First-principles data

r²SCAN gives Sc5Se8 [C2/m] an energy of formation of -1.8 eV per atom.
r²SCAN predicts that BaCoN$_2$Sr [C2/m, No. 12] has a calculated band gap of 0.3 eV.
r2SCAN+rVV10 gives CsTe$_6$Th$_3$ [P$\bar{3}$1m, No. 162] a net moment of 0.0 μB per atom.
r²SCAN predicts that the GeHoSi (111) surface [Cmcm, No. 63] has a work function of 3.8 eV.
DD-RSH-CAM predicts that Al$_2$Ga$_3$Nd$_3$O$_{14}$Sn [P321, No. 150] (remark: 4f levels left out) has a calculated band gap of 7.0 eV.
In experiments on As3Ni (Im-3), the density is 6.43 g/cm³ (skutterudite). r²SCAN predicts that skutterudite As$_3$Ni has a density of 6.50 g/cm³, an energy above competing phases of 17 meV/atom, a cohesive energy of 3.50 eV/atom and a states at Fermi level of 0.59 per eV per atom.
r²SCAN gives O$_4$RuTa [Cmmm, No. 65] a shear modulus of 84 GPa and a Young's modulus of 226 GPa.
r2SCAN+rVV10 gives BaBi$_2$Zn [I4/mmm, No. 139] a width of the hyperbolic range of photon energy of 1.07 eV, a chroma C* of 13, a lightness L* of 70, a redness a* of 0.00, a yellowness b* of -13 and a least plasma energy over polarisations of 0.65 eV.
HSE06 predicts that Li2TiSiO5 [P4/nmm] has a calculated least direct gap of 5.59 eV.
r²SCAN predicts that AgTe$_2$Tm [P3m1, No. 156] has a bulk modulus of 48 GPa.
G₀W₀@r2SCAN, before the exciton predicts that Hg$_3$MgS$_4$ [I$\bar{4}$2m, No. 121] has a calculated band gap by G0W0, before the exciton of 1.45 eV.
r²SCAN gives LaSe$_8$Ti$_4$ [R$\bar{3}$m, No. 166] (remark: the magnetic order is undecided) a net moment of 0.2 μB per atom.
HSE06 gives AgInTe$_4$Zn$_2$ [I$\bar{4}$2m, No. 121] a lattice thermal conductivity along a at 300 K by the Boltzmann equation in HSE06 of 4.30 W/(m K), a lattice thermal conductivity along b at 300 K by the Boltzmann equation in HSE06 of 4.30 W/(m K), a lattice thermal conductivity along c at 300 K by the Boltzmann equation in HSE06 of 4.23 W/(m K), a free path beyond which half of the heat is carried at 300 K by the Boltzmann equation in HSE06 of 129.5 nm, a mean lattice thermal conductivity with one isotope of each element at 300 K by the Boltzmann equation in HSE06 of 4.32 W/(m K) and a share of the heat-carrying phonons' scattering that is by four-phonon collisions at 300 K by the Boltzmann equation in HSE06 of 19.4 %.
In experiments on Cl2Ga (Pnna), the volume is 27.92 Å³/atom (diffraction). r2SCANh predicts that Cl$_2$Ga [Pnna, No. 52] has a volume of 28 Å³ per atom.
PBEsol predicts that the AsCuHfSi (111) surface [P4/nmm, No. 129] has a work function of 4.4 eV.
r²SCAN gives the (0001) surface of Sc6Sn2O [P-3m1] a work function of 3.7 eV.